Simulation summary

compound & space group & system & theory & result & measured \\
\hline
HgZnCl4 & P-42c, tetragonal & - & HSE06+D3 & volume 26.6 Å³ per atom & - \\
AcCl3 & P63/m, hexagonal & - & r2SCAN meta-GGA & volume 29.4 Å³ per atom & volume = 28.74 Å³/atom (diffraction) \\
BaPtP & P213, cubic & - & r2SCAN+rVV10 & volume 23.3 Å³ per atom & - \\
NaSbBr2F2 & P-1, triclinic & gap: HSE06, wavelength: 589, thickness: 500 & an independent-particle absorption spectrum (r2SCAN, shifted to HSE06's gap) & theoretical optical absorption edge minus bandgap 0.12 eV; refractive index at 589 nm 2.04; optical anisotropy Δn (589 nm) 0.510 & - \\